Simulation summary

DFT (PBEsol) run on HgSe (C2/c) finished: volume = 29.0 Å³ per atom [observed: HgSe (F-43m): volume 28.07 Å³/atom (diffraction)]
r2SCAN meta-GGA run on NaNpO4 (C2/m) finished: volume = 14.4 Å³ per atom
r2SCAN meta-GGA run on orthorhombic TlNb3O8 (Immm, No. 71) finished: computed least direct gap = 2.97 eV, computed band gap with spin-orbit coupling = 2.51 eV
r2SCAN meta-GGA run on orthorhombic Nb2Fe2GeSi (Pmc21, No. 26) finished: energy of formation = -0.46 eV per atom
r2SCAN meta-GGA run on tetragonal Sr2La2CuO2N2 (I4/mmm, No. 139) finished: energy of formation = -1.93 eV per atom
r2SCAN meta-GGA run on tetragonal La3CuON2 (P4/mmm, No. 123) finished: shear modulus = 65 GPa, Young's modulus = 166 GPa
DFT (PBEsol) run on cubic La2Pt2O7 (Fd-3m, No. 227) finished: shear modulus = 74 GPa, Young's modulus = 198 GPa
r2SCAN meta-GGA run on KGd(CO3)2 (C2/c), (22-1) surface finished: surface energy = 0.48 J/m²
HSE06 hybrid DFT run on AgZnF3 (Pnma) finished: computed least direct gap = 3.65 eV, density = 5.98 g/cm³, energy above competing phases = -5 meV/atom
G0W0 with the Wannier-Mott model (from r2SCAN) run on InAl2P3 (Cmc21) (remark: estimated for the indirect exciton, with the direct one at 2.97 eV, and with the binding by the Wannier-Mott model) finished: computed optical gap by G0W0 and the Bethe-Salpeter equation = 2.76 eV
r2SCAN+rVV10 run on monoclinic MgGaAlTe2Se2 (C2, No. 5) finished: shear modulus = 19 GPa, Young's modulus = 49 GPa
r2SCAN meta-GGA run on rock-salt MgS(001) surface (Fm-3m, No. 225), atoms: as cut finished: semilocal ionisation energy = 4.90 eV, semilocal electron affinity = 1.44 eV